α-NiS, +1.2% biaxial strain in the (0001) plane | DFT-LDA | volume 12.5 Å^3/atom [experimental value: unstrained NiS (P63/mmc): volume = 13.71 Å³/atom (300 K, diffraction)]
Hf2SSe3, sheet | hybrid DFT (HSE06) | VBM depth below vacuum 6.02 eV
CuNiIrRu in Pmm2, -0.5% uniaxial strain along [100] | DFT (PBE) (remark: doubtful) | mean strain normal to the load axis 0.144 %
Ruddlesden-Popper HfSr2O4 in I4/mmm, at 4 GPa | DFT (PBE) | volume 15.1 Å^3/atom
AlNaCs2Cl6 in Fm-3m, -2% biaxial strain in the (001) plane | GLLB-SC (remark: doubtful) | hole effective mass (harmonic mean over directions) 1.800 m_0
TlGeBrI2 in Cm, on the lattice of CsGeBrI2 | PBEsol0 | theoretical Eg (direct) 1.997 eV
Nb2LiKO6 in R3 | MACE-MPA-0+D3(BJ) (machine-learned potential) (remark: without LO-TO splitting) | highest optical phonon frequency at Γ 880 cm-1
FeZn13 in C2/m | r2SCAN+rVV10 | D(E) averaged from about 0.4 eV below to about 0.4 eV above EF 0.285 states/eV per atom
HfV2CN2 in I4/mmm, on the lattice of Zr2HfCN2 | SCAN | theoretical VBM–CBM gap 0.00 eV
SnPtSe4, sheet, +2% biaxial strain in its plane | DFT (PBEsol) | electron affinity (EA) 4.66 eV
Ag4SrCTe in R3m | PW91 | D(E) averaged from about 0.2 eV below to about 0.2 eV above EF 0.260 states/eV per atom
8H-ZnS in P63mc, +2.4% biaxial strain in the (0001) plane | PET-OMat-S (machine-learned potential) | volume 20.9 Å^3/atom [experimental value: unstrained ZnS (8-layer polytype, P63mc): volume = 19.71 Å³/atom (diffraction)]
cubic MnKF3 | DFT (PBEsol) | Hill shear modulus 28.25 GPa | aggregate Young's modulus Y (VRH) 74.60 GPa | maximum local spin moment 4.064 Bohr magnetons | ν_VRH 0.321 | longitudinal acoustic velocity (polycrystalline average) 5.548 km s⁻¹ | speed of sound (shear waves, polycrystal) 2.851 km s⁻¹ [experimental value: shear modulus = 30.96 GPa (cubic perovskite, 298 K, Hill average of single-crystal elastic constants, ultrasonic pulse), ordered moment = 5 μB (perovskite, for Mn), Poisson's ratio = 0.294 (perovskite, single crystal, 298 K, Hill average of single-crystal constants, ultrasonic pulse), longitudinal speed of sound = 5.581 km/s (perovskite, single crystal, 298 K, Hill average of single-crystal constants, ultrasonic pulse), transverse speed of sound = 3.014 km/s (perovskite, single crystal, 298 K, Hill average of single-crystal constants, ultrasonic pulse)]
CaCdF4 in R-3m, +2.25% biaxial strain in the (10-10) plane | PET-OMat-S (machine-learned potential) | volume 14.2 Å^3/atom
zinc-blende AlP in F-43m, +1.2% biaxial strain in the (110) plane | hybrid DFT (HSE06) | theoretical VBM–CBM gap 2.28 eV [experimental value: unstrained AlP (zincblende, F-43m): band gap = 2.45 eV (298 K, indirect)]
α-quartz SiO2 in P3221 | DFT-LDA | theoretical VBM–CBM gap 5.76 eV [experimental value: band gap = 8.9 eV (α-quartz)]